Calculated properties

## AuSnSb in P3m1, at 6 GPa
r2SCAN meta-GGA results
cell length a: 3.998 Å
unit cell dimension c: 5.013 Å
theoretical density: 10.47 g/cc
⟨d_NN⟩: 2.756 Å
minimum first-shell distance around Sb: 2.755 Å
longest Sb bond length in the first coordination shell: 2.755 Å

## Ga₃Al₂P₂Sb₃ in R3m, no. 160
r2SCAN meta-GGA results
cell length a: 4.149 Å
unit cell dimension c: 50.92 Å
theoretical density: 4.530 g/cc
⟨d_NN⟩: 2.493 Å

## AlB2-type MgB₂
r2SCAN meta-GGA results
cell length a: 3.065 Å
unit cell dimension c: 3.512 Å
theoretical density: 2.670 g/cc
⟨d_NN⟩: 2.010 Å
measured: a = 3.087, c = 3.524 Å (polycrystal), density 2.62 g/cm³ (AlB2 type, powder, directly measured)

## 2H-WSe₂ in P6₃/mmc, no. 194
r2SCAN+rVV10 results
cell length a: 3.300 Å
unit cell dimension c: 13.15 Å
theoretical density: 9.154 g/cc
⟨d_NN⟩: 2.530 Å
measured: a = 3.282, c = 12.96 Å (2H hexagonal, quoted from earlier work), density 9.2 g/cm³ (hexagonal, 298 K)

## Mo₄C₃ in R3m, no. 160
DFT (PBEsol) results
cell length a: 2.997 Å
unit cell dimension c: 29.70 Å
theoretical density: 9.057 g/cc
⟨d_NN⟩: 2.122 Å

## La₃Zn₂Ga in P4/mmm, no. 123
r2SCAN meta-GGA results
cell length a: 3.734 Å
unit cell dimension c: 11.45 Å
theoretical density: 6.423 g/cc
⟨d_NN⟩: 3.243 Å
mean separation ⟨d⟩ between gallium and its 8 closest neighbors: 3.256 Å

## MgCd₂Te₃ in P3m1, no. 156
r2SCAN meta-GGA results
cell length a: 4.619 Å
unit cell dimension c: 22.57 Å
theoretical density: 5.031 g/cc
⟨d_NN⟩: 2.819 Å

## ScGaN₂ in R3̄m, no. 166, under uniaxial strain of -2% in the [0001] direction
r2SCAN meta-GGA results
cell length a: 3.130 Å
unit cell dimension c: 14.57 Å
theoretical density: 5.749 g/cc
⟨d_NN⟩: 2.163 Å
minimum first-shell distance around Ga: 2.148 Å
longest Ga bond length in the first coordination shell: 2.148 Å

## K₂PtS₂ in Immm, no. 71
r2SCAN meta-GGA results
cell length a: 3.618 Å
b-axis length: 7.104 Å
unit cell dimension c: 9.410 Å
theoretical density: 4.633 g/cc
⟨d_NN⟩: 2.729 Å
measured: a = 3.59 Å (diffraction, on the paper's own axes)

## Mg₂Zn₃S₂Te₃ in R3m, no. 160
r2SCAN meta-GGA results
cell length a: 4.204 Å
unit cell dimension c: 51.93 Å
theoretical density: 4.335 g/cc
⟨d_NN⟩: 2.492 Å

## NbW₂Mo₅ in I4/mmm, no. 139
r2SCAN meta-GGA results
cell length a: 6.343 Å
unit cell dimension c: 6.341 Å
theoretical density: 12.24 g/cc
⟨d_NN⟩: 2.746 Å

## Au₁₀SnGe in P1̄, no. 2
DFT (PBEsol) results
remark: doubtful: the k-mesh, or the interpolation on it, may be too coarse
cell length a: 5.104 Å
b-axis length: 6.573 Å
unit cell dimension c: 7.130 Å